First-principles data

InKP$_{2}$S$_{7}$ [C2, no. 5] by DFT (r2SCAN) → net magnetic moment μ 0.00 Bohr magnetons per atom
Na2SO4 [Fd-3m] by DFT (r2SCAN) → volume 11.2 Å³/atom; vs experiment: Na2SO4 (Cmcm): volume = 12.57 Å³/atom (diffraction)